SnTiBa2O6 (Pmm2) by HSE06 => computed min. direct gap 4.034 eV
Mo2Se3Te (P3m1) by GW (G0W0 from PBE) (remark: doubtful) => computed min. direct gap 1.484 eV [expt.: Mo2Se3Te (alloy, P63/mmc): optical gap = 1.42 eV (1 layer, photoluminescence peak)]
InGa5N6 (Cm), -0.5% biaxial strain in the (001) plane by HSE06@PBE => computed min. direct gap 2.500 eV
rhombohedral perovskite AlLaO3, ε_biax = +2% in the (11-20) plane by HSE06@PBE => computed min. direct gap 5.254 eV [expt.: unstrained AlLaO3 (R-3c): band gap = 5.6 eV (single crystal, optical measurement)]
GeSi3 (Imm2) by PBE => computed min. direct gap 0.716 eV
Ge3Si13 (Cm), ε_biax = -1.6% in the (001) plane by PBEsol => computed min. direct gap 0.836 eV
Mo4SSe7 (P3m1), +1.6% biaxial strain in the (0001) plane by PBE+D3(BJ) => computed min. direct gap 0.849 eV
Na2O (Fm-3m) by HSE06@PBE => computed min. direct gap 3.366 eV
arsenopyrite (FeAsS), ε_biax = -2% in the (100) plane by r2SCAN => computed min. direct gap 1.125 eV [expt.: unstrained FeAsS (P21/c): band gap = 0.78 eV]
Mg4Se3Te (P3m1) by revPBE => computed min. direct gap 1.872 eV
SnClF (P63/mmc) by HSE06 => computed min. direct gap 3.135 eV
Pb3HfTi2O9 (Pmm2) by HSE06 => computed min. direct gap 3.580 eV